Calculated properties

We ran GGA-PBE on HfNbN2 in P4/mmm and found that its N(E) within ~0.2 eV of EF is 0.426 states/eV per atom.
We ran GGA-PBEsol on InGaAlSb3 in P3m1 and found that its isotropic shear modulus μ (Hill approximation) is 24.60 GPa, its polycrystalline Young's modulus (Hill) is 63.10 GPa, its elastic stiffness coefficient c11 is 83.87 GPa, its elastic stiffness coefficient c12 is 34.78 GPa, its elastic stiffness coefficient c13 is 24.51 GPa and its elastic stiffness coefficient c33 is 99.61 GPa.
We ran GGA-PBE on NaCuO in P4/mmm and found that its mean atomic volume is 15 Å3/atom. Measurements on NaCuO (I4/m) find a volume of 15.31 Å³/atom (diffraction).
When SnSi3O8 in No. 12 is calculated with GLLB-SC, the electron effective mass is 0.43 m_e.
When LuAl3O6 in No. 146 (keeping the GaAl3O6 lattice) is calculated with HSE06@PBE, the calculated Eg (direct) is 8.015 eV.
When a 2D form of GeBi2SeTe3 is calculated with rSCAN, the E_form is -0.2 eV/atom.
When alpha-Ga2O3 in R-3c (on the lattice of V2O3) is calculated with GGA-PBE, the calculated Eg (direct) is 2.879 eV. As measured, unstrained Ga2O3 (α (corundum), R-3c) has a smallest direct gap of 5.3 eV.
When Ba6AgIn in P-6m2 is calculated with r²SCAN, the E_form is -0.1 eV/atom.
We ran r²SCAN on a 2D form of NbS2Cl2 and found that its electron affinity (EA) is 4.0 eV.
When InAuPdSb in No. 216 is calculated with PET-OMat-S (machine-learned potential), the E_form is 0.0 eV/atom.
When NbV in No. 65 (under +1.5% shear between [100] and [001]) is calculated with MACE-MPA-0 (machine-learned potential), the strain energy is 0.053 meV atom⁻¹ and the τ_shear is 0.075 GPa.
We ran r²SCAN on Ga3AlN2P2 in No. 8 (-0.8% axial strain in the [010] direction) and found that its strain energy is 0.660 meV atom⁻¹ and its stress along the uniaxial loading direction (positive for tension) is -1.675 GPa.
We ran PBE+D2 on Si2GeO6 in No. 21 (20 GPa) and found that its calculated band gap Eg is 3.1 eV.
When SnGeTe2 in No. 6 ((001) biaxial strain, ε = +2%) is calculated with PET-OMat-S (machine-learned potential), the mean atomic volume is 33 Å3/atom.
We ran PET-OMat-S (machine-learned potential) on PdAl2Sn2 in No. 164 and found that its E_form is -0.2 eV/atom.
When Cd3S2Se in Cm is calculated with LDA, the mh* (harmonic average over directions) is 0.218 m_e.
When Cs2SnI6 in No. 225 ((110) biaxial strain, ε = -1%) is calculated with PBE+D3 (remark: without LO-TO splitting), the highest-frequency Γ mode without LO–TO splitting is 146 1/cm.
We ran PET-MAD-S 1.6 (machine-learned potential) on HfWMo2N4 in No. 10 (6 GPa) and found that its mean atomic volume is 10 Å3/atom.
We ran GGA-PBEsol on Pb4Te3Se in No. 160 and found that its elastic stiffness coefficient c33 is 51.33 GPa, its elastic stiffness coefficient c44 is 34.64 GPa, its Voigt-Reuss-Hill Poisson ratio ν_VRH is 0.257, its longitudinal wave velocity of the polycrystalline aggregate is 2.887 km/s, its shear sound speed (polycrystalline) is 1.650 km/s and its Debye temperature from elastic constants is 170.9 K.
We ran GGA-PBE on Gd2EuO3 in Imm2 and found that its maximum distance from Gd to its first-shell neighbors is 2.312 angstrom.
We ran GGA-PBEsol on Rb2Ge2Cl3Br3 in P-4m2 and found that its volumetric mass density is 3.668 g/cm^3, its mean nearest-neighbor separation is 2.852 angstrom, its unit-cell parameter a is 5.311 angstrom, its unit cell dimension c is 10.63 angstrom and its average distance from the Rb site to its 12 nearest neighbors is 3.757 angstrom.
We ran LDA on rhombohedral Bi in No. 166 and found that its calculated band gap Eg is 0.0 eV. Experiment gives it a smallest direct gap of 0.01 eV (0 K, L-point gap of a semimetal, indirect band overlap).
When YGa2Al3N6 in No. 156 ((11-20) biaxial strain, ε = +3%) is calculated with PET-OMAD-S (machine-learned potential), the strain energy is 21.65 meV atom⁻¹ and the average in-plane normal stress (+ tensile, − compressive) is 9.607 GPa.
When ZrSSe in No. 8 is calculated with HSE, the calculated Eg (direct) is 1.414 eV.
We ran GGA-PBE on SrMgVO4 in No. 107 (5 GPa) and found that its net spin moment is 0.1 μ_B/atom.
When Sn5Ge3 in No. 8 is calculated with r²SCAN, the mean atomic volume is 30 Å3/atom.
We ran GGA-PBE on TiVC2 in No. 123 and found that its N(E) within ~0.2 eV of EF is 0.434 states/eV per atom, its mean Fermi speed is 4.238 10⁵ m/s, its intraband plasma frequency ωp (isotropic average) is 4.955 eV, its ħω_p,ab is 4.637 eV, its c-axis Drude plasma frequency is 5.536 eV and its orientation-averaged ρλ product is 9.427 10⁻¹⁶ Ω m².
We ran AM05 on PbSi5Ge6 in No. 8 (remark: doubtful: it includes the strain energy of another functional's geometry) and found that its E_form is 0.1 eV/atom.
When Ba2Mg2NiF10 in C2/m is calculated with PBE+U, the unit-cell parameter a is 18.67 angstrom, the lattice parameter b is 6.008 angstrom, the unit cell dimension c is 7.929 angstrom and the lattice angle β of the conventional cell is 111.9 °.
We ran GGA-PBEsol on SbAlPAs in No. 156 and found that its E_form is -0.1 eV/atom.
When PbZrO2Se in No. 123 is calculated with GGA-PBEsol, the mh* (harmonic average over directions) is 0.169 m_e.
When Ca4NSbBr2 in No. 119 (3 GPa) is calculated with revPBE+D3(BJ), the calculated Eg (direct) is 1.689 eV.